First-principles data

According to r2SCAN meta-GGA, triclinic Zr₇N₈ (P-1) has a net magnetic moment μ of 0.00 μB per atom.

According to r2SCAN+rVV10, tetragonal BiCu₄O₄ (I4/mmm) has a net magnetic moment μ of 0.00 μB per atom.

According to r2SCAN+rVV10, trigonal Sn₂MoTe₅ (P312) has a net magnetic moment μ of 0.00 μB per atom.

At the r2SCAN meta-GGA level, FePd2Be3 (P4/mmm) (remark: the magnetic order is undecided) shows a net magnetic moment μ of 0.38 μB per atom.

Experimentally, CuS0.5O2.5 (alloy, C2/m) has a saturation moment per atom of 0.0575 μB (along b, 1.5 K, neutron diffraction). At the r2SCAN+U level, Cu2O(SO4) (C2/m) shows a net magnetic moment μ of 0.00 μB per atom.

At the r2SCAN+rVV10 level, monoclinic In₃SbS₄ (C2/m) shows a net magnetic moment μ of 0.00 μB per atom.

At the r2SCAN meta-GGA level, cubic FeNiSi (F-43m) shows a net magnetic moment μ of 1.29 μB per atom.

According to r2SCAN meta-GGA, SrCuScF6 (P-1) (remark: the magnetic order is undecided) has a net magnetic moment μ of 0.04 μB per atom.

At the r2SCAN+rVV10 level, triclinic SnWO₃ (P1) shows a net magnetic moment μ of 0.00 μB per atom.

According to r2SCAN meta-GGA, monoclinic ordered NiGe₀.₂₅Si₀.₇₅ (Pm) has a net magnetic moment μ of 0.00 μB per atom.

At the r2SCAN meta-GGA level, tetragonal Sr₃VSb₃ (I-4m2) (remark: the magnetic order is undecided) shows a net magnetic moment μ of 0.00 μB per atom.

According to r2SCAN+rVV10, triclinic RuTa₂O₇ (P1) has a net magnetic moment μ of 0.00 μB per atom.

At the r2SCAN+rVV10 level, Y2NiBi4 (P-4m2) shows a net magnetic moment μ of 0.00 μB per atom.

According to r2SCAN meta-GGA, monoclinic CaFeIn₃O₄ (C2/m) (remark: the magnetic order is undecided) has a net magnetic moment μ of 0.29 μB per atom.

At the DFT (PBEsol) level, orthorhombic PtGe shows a net magnetic moment μ of 0.00 μB per atom.

At the r2SCANh level, monoclinic Be₄Ga₂Ge₃SiN₁₀ (P2) shows a net magnetic moment μ of 0.00 μB per atom.

According to r2SCAN meta-GGA, spinel AgInCr₄S₈ has a net magnetic moment μ of 0.86 μB per atom.

According to r2SCAN meta-GGA, trigonal In₃C₂ (P321) has a net magnetic moment μ of 0.00 μB per atom.

At the r2SCAN meta-GGA level, hexagonal Ca₃RuCu₂ (P6₃/mcm) shows a net magnetic moment μ of 0.00 μB per atom.

At the r2SCAN meta-GGA level, monoclinic Cd₃InCr₈AsSe₃S₁₂ (Pm) shows a net magnetic moment μ of 0.86 μB per atom.

At the r2SCAN meta-GGA level, triclinic In₂Ge (P-1) shows a net magnetic moment μ of 0.00 μB per atom.

According to r2SCAN+U, orthorhombic Ni₅GeO₄(BO₃)₂ (Pnma) has a net magnetic moment μ of 0.00 μB per atom.

According to r2SCAN+rVV10, triclinic Fe₂Au₅As₃ (P1) has a net magnetic moment μ of 0.01 μB per atom.

According to r2SCAN meta-GGA, hexagonal ScZrVFe₃ (P6₃mc) has a net magnetic moment μ of 0.54 μB per atom.